First-principles data

r²SCAN run on Ag3Sn5P6 in I-42m, (001) surface finished: surface formation energy = 0.69 J m-2
r2SCAN+rVV10 run on Pt2Sn2GeTe2 in F-43m finished: enthalpy of formation = -0.22 eV per atom
HSEsol run on cubic AgMg26Se26At in F-43m finished: density = 3.51 g/cm^3, formation energy with respect to competing phases = 54 meV/atom
r2SCAN+rVV10 run on rhombohedral BaSrIr in R-3m, (0001) slab finished: surface formation energy = 0.52 J m-2
r²SCAN run on tetragonal Tl4WO5 in I4 (remark: without LO-TO splitting) finished: highest optical phonon frequency at Γ = 757 cm^-1
r2SCAN+rVV10 run on Cd4(SH)S3Br in P21/m finished: density = 4.45 g/cm^3, formation energy with respect to competing phases = 20 meV/atom, energy of cohesion = 2.85 eV per atom
HSEsol run on tetragonal Be5O4Te in P-421m finished: enthalpy of formation = -2.28 eV per atom
r2SCAN+rVV10 run on trigonal Ca3MgTe4 in P-3m1 finished: density = 4.44 g/cm^3, energy of cohesion = 3.97 eV per atom
r²SCAN run on trigonal Cu2ReCl6 in P-3 finished: net spin moment = 0.00 μB/atom
r²SCAN run on Ta3Ag2Au2 in I4/mmm finished: cell volume per atom = 17.5 Å^3/atom
HSE06 run on monoclinic RbSc3Ta2W2O16 in C2/c finished: net spin moment = 0.00 μB/atom
r²SCAN run on Ag2MgGeO4 in C2/m finished: shear modulus of elasticity = 48 GPa, elastic modulus = 129 GPa
HSE06 run on Y2Hf2O7 in Ama2 finished: calculated minimum vertical gap between the valence and conduction bands = 5.57 eV, density = 7.60 g/cm^3, formation energy with respect to competing phases = 36 meV/atom
PBEsol run on triclinic NaNi17CuIn36Sn5 in P1 finished: shear modulus of elasticity = 46 GPa, elastic modulus = 118 GPa
r2SCAN+rVV10 run on trigonal magnesium telluride in P3m1 finished: density = 3.66 g/cm^3, formation energy with respect to competing phases = 39 meV/atom, energy of cohesion = 3.15 eV per atom; vs measured: MgTe (phase not stated): cohesive energy = 2.86 eV per atom (heats of formation); MgTe (wurtzite, P63mc): density = 3.85 g/cm³
r²SCAN run on rhombohedral ThNiCu2 in R-3m, (11-23) slab, without spin polarization finished: surface formation energy = 1.53 J m-2
HSE06 run on rhombohedral Bi6SeO12 in R-3 finished: calculated minimum vertical gap between the valence and conduction bands = 3.25 eV, calculated band gap with SOC = 2.87 eV
r2SCAN+rVV10 run on rhombohedral Ge8Te7Se in R3m finished: density = 6.02 g/cm^3, formation energy with respect to competing phases = 37 meV/atom, energy of cohesion = 3.35 eV per atom
r²SCAN run on tetragonal Zr2MoCN in P4/nmm, (001) slab finished: r2SCAN molecular adsorption energy of H2 = -0.11 eV
r²SCAN run on monoclinic Pd9Zn3B in P21/c, neutral Zn vacancy (V_Zn) finished: vacancy-induced change in total magnetic moment = 0.00 Bohr magnetons
DD-r2SCANH with spin-orbit coupling run on rhombohedral HgSn(BO3)2 in R-3 finished: calculated E_gap = 4.79 eV
r²SCAN run on rhombohedral NiSc8In22TcS48 in R3 finished: density = 4.38 g/cm^3, formation energy with respect to competing phases = 56 meV/atom, energy of cohesion = 4.03 eV per atom, total density of states (TDOS) at EF = 0.00 per eV per atom
LAK run on tetragonal Ge2SiP4 in I-42m finished: calculated E_gap = 0.65 eV
r2SCAN+rVV10 run on tetragonal ThP2S6 in P42/m finished: enthalpy of formation = -0.99 eV per atom
r²SCAN run on orthorhombic NbRh4Ga3 in Pmmm finished: calculated E_gap = 0.00 eV
r2SCAN+rVV10 run on In4Se5S in C2/m finished: bulk modulus B0 = 49 GPa
PBEsol ΔSCF, scaled to measurement run on Cs3Y2I9 in C2/c finished: lowest Ce³⁺ 4f–5d absorption energy = 3.18 eV, Eem(Ce³⁺, 5d → 4f) = 2.61 eV
r²SCAN run on orthorhombic InAl3N4 in Pmn21 finished: density = 4.54 g/cm^3, formation energy with respect to competing phases = 23 meV/atom, energy of cohesion = 5.27 eV per atom
r²SCAN run on trigonal Ba3HgNb2O9 in P-3m1, (10-12) slab finished: VBM depth below vacuum = 5.48 eV
r2SCAN+U+rVV10 run on triclinic Ca7MnTaW7O32 in P1 finished: bulk modulus B0 = 86 GPa
r2SCAN+rVV10 run on monoclinic scandium orthoarsenate in P21/c finished: bulk modulus B0 = 210 GPa
r²SCAN run on hexagonal Nb6As5S4 in P-62m, (0001) slab finished: electron work function = 5.64 eV